Simulation summary

Task: estimate the DFT (r2SCAN) result for NiRh2Se4 (Fd-3m).
Answer: V/N 19 Å^3/atom
In the lab, NiRh2Se4 (C2/m) shows a volume of 17.75 Å³/atom (diffraction).

Task: estimate the DFT (r2SCAN) result for Li8TiO6 (P63cm).
Answer: V/N 9 Å^3/atom

Q: What does DFT (r2SCAN) give for Ca2AuO2Cl (R-3m)?
A: The V/N is 19 Å^3/atom.

Q: What does r2SCAN+U give for Dy3FeO6 (Cmc21)?
A: The V/N is 13 Å^3/atom.